Simulation summary

| Formula | Space group | Theory | Volume [Å³/atom] | experimental value |
|---|---|---|---|---|
| Pb3ZrF10 | No. 62 | PBE0 | 15 | Pb3ZrF10 (Cmcm): volume = 14.49 Å³/atom (diffraction) |
| tricobalt phosphide | No. 82 | PBE | 11 | - |
| YTl | P4/mmm | r2SCAN | 27 | YTl (Pm-3m): volume = 26.39 Å³/atom (diffraction) |
| RbNa2CrO4 | No. 121 | r2SCAN+U | 16 | - |
| Ba2NiRuO6 | No. 12 | r2SCAN+U | 13 | - |
| TaNi3Al2 | P-3m1 | r2SCAN | 13 | - |
| Sr2Ni3O8 | No. 166 | r2SCAN+rVV10 | 12 | - |
| LuFeO2(OH)2 | No. 9 | r2SCAN+U | 10 | - |
| MnSn2Se3 | P21/m | r2SCAN | 28 | - |
| Sr3OsO6 | No. 14 | r2SCAN | 15 | - |
| Th2CH3 | P-3m1 | r2SCAN | 13 | - |
| NaCuV2O6 | I222 | r2SCAN | 10 | - |